YPd (Pnma, No. 62) was studied in PET-OMat-S (machine-learned potential), where its polycrystalline shear modulus in the Voigt-Reuss-Hill approximation equals 26.77 GPa, its E$_{VRH}$ equals 72.40 GPa, its Voigt-Reuss-Hill Poisson ratio ν$_{VRH}$ equals 0.352, its longitudinal sound speed in the polycrystalline material equals 4.040 km/s, its transverse wave speed c$_T$ in a polycrystalline solid equals 1.929 km/s and its Debye temperature from elastic wave velocities equals 228.6 K.
Within PBEsol, CdGaPSe (R3m, No. 160) is found to have a V/N of 24 Å³ per atom.
In experiments on unstrained CuInS2 (chalcopyrite, I-42d), the refractive index is 2.6. CuAu-ordered CuInS2 (P-4m2) (-0.8% biaxial strain in the (001) plane) was studied in PBE0, where its onset energy of strong light absorption (abs. coeff. 10/μm) equals 2.593 eV, its reflectance at 589 nm equals 22.65 %, its refractive index at a wavelength of 589 nm equals 2.770, its optical extinction coefficient at a wavelength of 589 nm equals 0.333, its refractive index at a wavelength of 193 nm equals 2.442 and its optical extinction coefficient at a wavelength of 193 nm equals 1.479.
Within HSE06, TlHF$_2$ (P6$_3$/mmc, No. 194) is found to have a ΔH$_f$ of -1.8 eV atom⁻¹.
Within PBEsol, La2Fe17 (R-3m) (+1% biaxial strain in the (0001) plane) is found to have a density of states within about 0.4 eV of the Fermi energy of 1.415 states/eV per atom, an electron spin polarization in an energy window around E$_F$ of -6.22 %, a largest atomic spin magnetic moment of 2.475 Bohr magnetons, a strain energy per atom of 1.322 meV atom⁻¹ and a mean in-plane stress (negative in compression) of 1.507 GPa.
In the lab, MnAlGe (P4/nmm) shows a net moment of 0.567 μB/atom (extrapolated to 0 K, by magnetisation measurements, on a single crystal). Within TASK, Cu2Sb-type manganese aluminum germanide (+1% uniaxial strain parallel to [100]) is found to have a net magnetic moment μ of 1.0 μB/atom.
Within BEEF-vdW, Mo3MnIn2C2 (P3m1) (remark: doubtful: it includes the strain energy of another functional's geometry) is found to have a ΔH$_f$ of 0.0 eV atom⁻¹.
Within PET-MAD-S 1.6 (machine-learned potential), Sn$_7$S$_6$Se (R-3, No. 148) is found to have a ΔH$_f$ of -0.4 eV atom⁻¹.